Calculated properties

NiH (space group Fm-3m)
functional: r2SCAN meta-GGA
unscreened plasma frequency ωp from the r²SCAN functional: 5.84 eV
line resistivity at 8 nm linewidth and 300 K (square cross-section, r2SCAN): 15.4 uOhm cm
phonon-limited resistivity at 77 K from the Ziman formula (r2SCAN): 0.35 uOhm cm
phonon-limited (1/ρ)(dρ/dT) at T = 300 K: 0.57 % per K
r2SCAN Drude scattering time τ at 300 K: 28.4 fs
resistivity ratio of the least conductive to the most conductive direction at the r2SCAN level: 1

RbRhAs (space group P4/nmm)
functional: r2SCAN meta-GGA
unscreened plasma frequency ωp from the r²SCAN functional: 2.93 eV
line resistivity at 8 nm linewidth and 300 K (square cross-section, r2SCAN): 39.0 uOhm cm
phonon-limited resistivity at 77 K from the Ziman formula (r2SCAN): 5.49 uOhm cm
phonon-limited (1/ρ)(dρ/dT) at T = 300 K from r2SCAN: 0.357 % per K
r2SCAN Drude scattering time τ at 300 K: 17.9 fs
resistivity ratio of the least conductive to the most conductive direction at the r2SCAN level: 10.06

orthorhombic HgPd2 (space group No. 65)
functional: r2SCAN meta-GGA
unscreened plasma frequency ωp from the r²SCAN functional: 4.94 eV
line resistivity at 8 nm linewidth and 300 K (square cross-section, r2SCAN): 22.7 uOhm cm
resistivity due to phonon scattering at 77 K, calculated with Ziman's formula: 1.30 uOhm cm
phonon-limited (1/ρ)(dρ/dT) at T = 300 K from r2SCAN: 0.347 % per K
r2SCAN Drude scattering time τ at 300 K: 30.6 fs
resistivity ratio of the least conductive to the most conductive direction at the r2SCAN level: 1.28

tetragonal Pd4Sr2P3 (space group No. 119)
functional: r2SCAN meta-GGA
unscreened plasma frequency ωp from the r²SCAN functional: 3.35 eV
line resistivity at 8 nm linewidth and 300 K (square cross-section, r2SCAN): 43.3 uOhm cm
phonon-limited resistivity at 77 K from the Ziman formula (r2SCAN): 6.62 uOhm cm
phonon-limited (1/ρ)(dρ/dT) at T = 300 K from r2SCAN: 0.367 % per K
r2SCAN Drude scattering time τ at 300 K: 10.6 fs
resistivity ratio of the least conductive to the most conductive direction at the r2SCAN level: 3.51

trigonal La2PI2 (space group No. 164)
functional: r2SCAN meta-GGA
unscreened plasma frequency ωp from the r²SCAN functional: 2.59 eV
line resistivity at 8 nm linewidth and 300 K (square cross-section, r2SCAN): 55.1 uOhm cm
phonon-limited resistivity at 77 K from the Ziman formula (r2SCAN): 10.04 uOhm cm
phonon-limited (1/ρ)(dρ/dT) at T = 300 K from r2SCAN: 0.35 % per K
r2SCAN Drude scattering time τ at 300 K: 13.3 fs
resistivity anisotropy ρ_max/ρ_min: 70.81

tetragonal AlPt7Ca2P3 (space group No. 119)
functional: r2SCAN meta-GGA
unscreened plasma frequency ωp from the r²SCAN functional: 2.44 eV
line resistivity at 8 nm linewidth and 300 K (square cross-section, r2SCAN): 81.9 uOhm cm
phonon-limited resistivity at 77 K from the Ziman formula (r2SCAN): 16.66 uOhm cm
phonon-limited (1/ρ)(dρ/dT) at T = 300 K from r2SCAN: 0.357 % per K
r2SCAN Drude scattering time τ at 300 K: 9.5 fs
resistivity anisotropy ρ_max/ρ_min: 8.31

CdI2-type iridium ditelluride
functional: r2SCAN meta-GGA
unscreened plasma frequency ωp from the r²SCAN functional: 4.76 eV
line resistivity at 8 nm linewidth and 300 K (square cross-section, r2SCAN): 53.1 uOhm cm
phonon-limited resistivity at 77 K from the Ziman formula (r2SCAN): 9.22 uOhm cm
phonon-limited (1/ρ)(dρ/dT) at T = 300 K from r2SCAN: 0.346 % per K
r2SCAN Drude scattering time τ at 300 K: 4.8 fs
resistivity anisotropy ρ_max/ρ_min: 2.08
expt.: plasma energy 4.84 eV (roughly, in the basal plane, at 300 K, by optical reflectance, on a single crystal)

orthorhombic Zn2PdNi (space group No. 47)
functional: r2SCAN meta-GGA
unscreened plasma frequency ωp from the r²SCAN functional: 6.63 eV
line resistivity at 8 nm linewidth and 300 K (square cross-section, r2SCAN): 11.0 uOhm cm
phonon-limited resistivity at 77 K from the Ziman formula (r2SCAN): 0.75 uOhm cm
phonon-limited (1/ρ)(dρ/dT) at T = 300 K from r2SCAN: 0.36 % per K
r2SCAN Drude scattering time τ at 300 K: 25.5 fs
resistivity anisotropy ρ_max/ρ_min: 2.20

tetragonal ZnCuPd2 (space group No. 123)
functional: r2SCAN meta-GGA
unscreened plasma frequency ωp from the r²SCAN functional: 5.76 eV
line resistivity at 8 nm linewidth and 300 K (square cross-section, r2SCAN): 29.3 uOhm cm
phonon-limited resistivity at 77 K from the Ziman formula (r2SCAN): 0.53 uOhm cm
r2SCAN Drude scattering time τ at 300 K: 48.8 fs
resistivity ratio of the least conductive to the most conductive direction at the r2SCAN level: 1.1
phonon-limited resistivity at 300 K along the most conductive direction (r2SCAN): 2.93 uOhm cm

hexagonal AlCoTh (space group No. 189)
functional: r2SCAN meta-GGA
unscreened plasma frequency ωp from the r²SCAN functional: 3.26 eV
line resistivity at 8 nm linewidth and 300 K (square cross-section, r2SCAN): 38.4 uOhm cm
phonon-limited resistivity at 77 K from the Ziman formula (r2SCAN): 9.48 uOhm cm
phonon-limited (1/ρ)(dρ/dT) at T = 300 K: 0.35 % per K
r2SCAN Drude scattering time τ at 300 K: 9.0 fs
resistivity ratio of the least conductive to the most conductive direction at the r2SCAN level: 2.51

tetragonal La4PSe3 (space group No. 139)
functional: r2SCAN meta-GGA
unscreened plasma frequency ωp from the r²SCAN functional: 4.58 eV
line resistivity at 8 nm linewidth and 300 K (square cross-section, r2SCAN): 32.7 uOhm cm
phonon-limited resistivity at 77 K from the Ziman formula (r2SCAN): 3.65 uOhm cm
phonon-limited (1/ρ)(dρ/dT) at T = 300 K from r2SCAN: 0.35 % per K
r2SCAN Drude scattering time τ at 300 K: 11.5 fs
resistivity ratio of the least conductive to the most conductive direction at the r2SCAN level: 1.38

tetragonal PdLaSiH (space group No. 129)
functional: r2SCAN meta-GGA
unscreened plasma frequency ωp from the r²SCAN functional: 4.37 eV
line resistivity at 8 nm linewidth and 300 K (square cross-section, r2SCAN): 38.3 uOhm cm
phonon-limited resistivity at 77 K from the Ziman formula (r2SCAN): 5.38 uOhm cm
phonon-limited (1/ρ)(dρ/dT) at T = 300 K from r2SCAN: 0.38 % per K
r2SCAN Drude scattering time τ at 300 K: 7.9 fs
resistivity anisotropy ρ_max/ρ_min: 1.96

β-ditantalum hydride (space group No. 21)
functional: r2SCAN meta-GGA
unscreened plasma frequency ωp from the r²SCAN functional: 5.96 eV
line resistivity at 8 nm linewidth and 300 K (square cross-section, r2SCAN): 21.4 uOhm cm
phonon-limited resistivity at 77 K from the Ziman formula (r2SCAN): 1.96 uOhm cm
phonon-limited (1/ρ)(dρ/dT) at T = 300 K: 0.36 % per K
r2SCAN Drude scattering time τ at 300 K: 11.5 fs
resistivity ratio of the least conductive to the most conductive direction at the r2SCAN level: 1.14

hexagonal TiP (titanium phosphide) (space group No. 194)
functional: r2SCAN meta-GGA
unscreened plasma frequency ωp from the r²SCAN functional: 2.86 eV
line resistivity at 8 nm linewidth and 300 K (square cross-section, r2SCAN): 43.7 uOhm cm
phonon-limited resistivity at 77 K from the Ziman formula (r2SCAN): 2.12 uOhm cm
phonon-limited (1/ρ)(dρ/dT) at T = 300 K from r2SCAN: 0.41 % per K
r2SCAN Drude scattering time τ at 300 K: 21.6 fs
resistivity anisotropy ρ_max/ρ_min: 1.44

tetragonal AgPt5Si (space group No. 123)
functional: r2SCAN meta-GGA
unscreened plasma frequency ωp from the r²SCAN functional: 6.05 eV
line resistivity at 8 nm linewidth and 300 K (square cross-section, r2SCAN): 24.3 uOhm cm
phonon-limited resistivity at 77 K from the Ziman formula (r2SCAN): 2.65 uOhm cm
phonon-limited (1/ρ)(dρ/dT) at T = 300 K from r2SCAN: 0.349 % per K
r2SCAN Drude scattering time τ at 300 K: 10.1 fs
resistivity anisotropy ρ_max/ρ_min: 1.21

tetragonal AlTc2 (space group No. 139)
functional: r2SCAN meta-GGA
unscreened plasma frequency ωp from the r²SCAN functional: 4.96 eV
line resistivity at 8 nm linewidth and 300 K (square cross-section, r2SCAN): 25.3 uOhm cm
phonon-limited resistivity at 77 K from the Ziman formula (r2SCAN): 1.56 uOhm cm
phonon-limited (1/ρ)(dρ/dT) at T = 300 K from r2SCAN: 0.39 % per K
r2SCAN Drude scattering time τ at 300 K: 14.0 fs
resistivity ratio of the least conductive to the most conductive direction at the r2SCAN level: 1.75